Calculated properties

WMoS₃Se in P3m1, No. 156 / LDA / atomic volume: 17.7 Å³ per atom
Be₂ZnCd₃Te₆ in P1, No. 1 / PBEsol / atomic volume: 28.6 Å³ per atom
YPb3 in Pm-3m / SCAN / atomic volume: 28.1 Å³ per atom; vs experiment: volume = 27.89 Å³/atom (diffraction)
BaNiSe₂ in R-3m, No. 166, +2% biaxial strain in the (0001) plane / SevenNet-l3i5 (machine-learned potential) / atomic volume: 24.9 Å³ per atom
BiRuFe2O6 in R3 / SevenNet-l3i5 (machine-learned potential) / atomic volume: 12.3 Å³ per atom
ScBiFe₂O₆ in R3, No. 146, spins alternating (0001) planes / PBE / atomic volume: 11.9 Å³ per atom
PbAl₂ZrO₆ in R32, No. 155, at 4.5 GPa / PBEsol / atomic volume: 10.2 Å³ per atom
V₂AlC MAX phase in P6₃/mmc, No. 194 / LDA / atomic volume: 11.5 Å³ per atom